At the PBE level, a sheet of GeSb2Te4 shows a lattice parameter a of 4.267 Å and a vertical distance between the top and bottom atoms of 11.15 Å.
According to r²SCAN+D4, CuAu-I-type Ga$_2$SbAs has an atomic volume of 25.4 Å3/atom.
At the WC level, a neutral vacancy on the In sublattice in Y$_2$InN$_3$ in Immm (cell size N$_{atoms}$ = 30) (remark: doubtful: the moment doesn't fit the electron count, so bands are partly filled on this k-mesh) shows a cell spin magnetic moment of 2.809 Bohr magnetons and a largest local magnetic moment (spin contribution) of 0.285 Bohr magnetons.
At the MACE-MPA-0+D3(BJ) (machine-learned potential) level, layered perovskite KLaTiO$_4$ shows an atomic volume of 14.2 Å3/atom. As measured, it has a volume of 14.20 Å³/atom (298 K, diffraction).